{"formula": "Cd4MgZnSe5Te", "sg": "Cm, #8", "xc": "HSE06 hybrid DFT", "minimum distance from Se to its nearest neighbors [angstrom]": 2.487, "largest Se–ligand distance in the first coordination shell [angstrom]": 2.689}
{"formula": "Zr3CuAu2Ga3Sn3", "sg": "P-1, #2", "xc": "r2SCAN meta-GGA", "bulk modulus B0 [GPa]": 113}
{"formula": "In2Ga2AsP3", "sg": "Pm", "xc": "HSE06 hybrid DFT", "enthalpy of formation [eV per atom]": -0.40}
{"formula": "Zr5W", "sg": "C2/m, #12", "xc": "PET-MAD-S 1.6 (machine-learned potential)", "shear modulus (VRH average) [GPa]": 30.14, "VRH-averaged elastic modulus E [GPa]": 80.78, "Poisson's ratio (Voigt–Reuss–Hill average)": 0.340, "speed of sound (longitudinal, polycrystalline) [km/s]": 3.941, "transverse sound velocity vt of the polycrystalline aggregate [km/s]": 1.939, "Debye temperature from elastic constants [K]": 231.0}
{"formula": "BaTiN2", "sg": "P4/nmm", "xc": "r2SCAN meta-GGA", "volume per atom [Å³/atom]": 16.0}
{"formula": "Nb3Mo3N4", "sg": "P4mm, #99", "xc": "PET-OMat-S (machine-learned potential)", "enthalpy of formation [eV per atom]": -0.69}
{"formula": "rutile zinc(II) fluoride", "sg": "P4_2/mnm, #136", "xc": "DFT (PBEsol)", "theoretical density [g/cm3]": 4.907, "lattice parameter a [angstrom]": 4.722, "unit-cell parameter c [angstrom]": 3.138, "average distance from the Zn site to its 6 nearest neighbors [angstrom]": 2.039, "experimental value": "density = 4.84 g/cm³ (tetragonal), a = 4.703, c = 3.134 Å (diffraction)"}
{"formula": "SiGe3C4", "sg": "P-43m, #215", "xc": "r2SCAN meta-GGA", "highest zone-center phonon frequency of the computed cell [cm^-1]": 789.8, "E_mix (ref. SiC and GeC, both F-43m) [meV per atom]": 5.353}
{"formula": "MgNbI4", "sg": "R-3m, #166", "xc": "DFT (PBEsol)", "remark": "doubtful: it includes the strain energy of another functional's geometry", "enthalpy of formation [eV per atom]": -0.77}
{"formula": "ZrIrCuIn", "sg": "F-43m, #216", "xc": "HSE06 hybrid DFT", "DOS within ~0.2 eV of EF [states/eV per atom]": 0.613, "mean carrier speed at the Fermi energy [10⁵ m/s]": 4.536, "shear modulus (VRH average) [GPa]": 47.32, "VRH-averaged elastic modulus E [GPa]": 129.5, "stiffness matrix element C11 [GPa]": 196.4, "stiffness matrix element C12 [GPa]": 147.8}
{"formula": "Cs2AsNO6", "sg": "Pmm2, #25", "xc": "DFT (PBEsol)", "enthalpy of formation [eV per atom]": -1.21}
{"formula": "SrN3Cl", "sg": "P21/m", "xc": "B3LYP+SOC", "Debye temperature from elastic constants [K]": 324.9}
{"formula": "TiMnRhPb", "sg": "F-43m, #216", "xc": "MACE-MPA-0 (machine-learned potential)", "lowest optical-branch frequency at the BZ center (negative for an imaginary mode) [cm^-1]": 144.1}
{"formula": "TiZrB2", "sg": "Amm2, #38", "case": "fixed TiTaB2 cell", "xc": "DFT (PBEsol)", "ρ(300 K) [μΩ cm]": 18.4}
{"formula": "BeZnTe2", "sg": "I-42d", "xc": "SCAN", "remark": "doubtful: it includes the strain energy of another functional's geometry", "enthalpy of formation [eV per atom]": -0.46}
{"formula": "half-Heusler LuPtBi", "xc": "DFT (PBEsol)", "bulk modulus B0 [GPa]": 104}